{"compound": "BaSr2I6", "space_group": "R-3m", "method": "rVV10", "ΔHf [eV per atom]": -2.07}
{"compound": "β-cristobalite SiO2", "space_group": "I-42d", "system": "+1.5% biaxial strain in the (110) plane", "method": "MACE-MPA-0 (machine-learned potential)", "strain energy [meV per atom]": 1.880, "avg. in-plane stress (+ = tension) [GPa]": 1.286}
{"compound": "boron nitride (BN)", "space_group": "Fmm2", "system": "at 1.5 gigapascals", "method": "evGW0@r2SCAN", "theoretical smallest valence-to-conduction band gap at the same k-point [eV]": 6.636, "experiment": "BN (hexagonal (layered), P63/mmc): smallest direct gap 6.42 eV (film, 300 K, photocurrent excitation spectroscopy)"}
{"compound": "Li3BiTe4", "space_group": "Cmmm", "method": "r2SCAN meta-GGA", "ΔHf [eV per atom]": -0.60}